- HfSn4S10 (space group C2/m), sheet, 1 layer: optB88-vdW (remark: doubtful: the k-mesh, or the interpolation on it, may be too coarse) theoretical bandgap 1.0 eV
- ordered Sc0.5Al0.5N (space group No. 156): HSE06 theoretical bandgap 4.6 eV
- ordered Al0.75Ga0.25P (space group No. 215): GW (G0W0@PBE) theoretical bandgap 2.2 eV
- rock-salt AgCl (space group Fm-3m), (001) surface, 5.4 Å film: WC theoretical bandgap 1.3 eV; vs experiment: bulk AgCl (Fm-3m): band gap = 3.25 eV
- SiGe (space group P63mc), (10-10) surface, 10.2 Å film, hydrogen-capped: HSE06@PBE theoretical bandgap 1.4 eV; vs experiment: Si0.5Ge0.5 (alloy, amorphous): optical gap = 1.43 eV (film, hydrogenated a-Si,Ge:H, about 50 at.% Ge, magnetron sputtered, Tauc plot)
- In2GaAl3As6 (space group No. 8): HSE06@PBE theoretical bandgap 1.4 eV
- antimony selenide (space group No. 62), 2D slab, 2 layers: LDA theoretical bandgap 0.7 eV; vs experiment: bulk Sb2Se3 (orthorhombic, Pnma): band gap = 1.2 eV (0 K, approximate)
- wurtzite gallium phosphide (space group No. 186): PBEsol theoretical bandgap 1.3 eV; vs experiment: GaP (P63mc): band gap = 2.19 eV (nanostructure, film, 10 K, photoluminescence excitation)
- TiMnIr2Br12 (space group No. 5): HSE06 theoretical bandgap 1.7 eV
- SbTiO3 (space group R3m): r2SCAN theoretical bandgap 0.3 eV
- SiO2 (space group Pna21), (010) surface, 7.1 Å film: HSE06@PBE theoretical bandgap 5.5 eV; vs experiment: bulk SiO2 (amorphous, fused silica): band gap = 8.9 eV
- C3Si5 (space group No. 38): PBEsol theoretical bandgap 0.0 eV
- TaWC2 (space group No. 25): rSCAN theoretical bandgap 0.0 eV
- WC-type MoN (space group P-6m2): rev-vdW-DF2 theoretical bandgap 0.0 eV; vs experiment: MoN (phase not stated): band gap = 0 eV (a metal, no gap)
- tellurium (space group No. 5): LDA (remark: doubtful: the gap is so narrow that the bands may be crossed or inverted) theoretical bandgap 0.0 eV; vs experiment: Te (P3121): band gap = 0.33 eV (0 K, direct)
- TaNbTe8 (space group P422), (100) surface, 19.4 Å film: RPBE theoretical bandgap 0.0 eV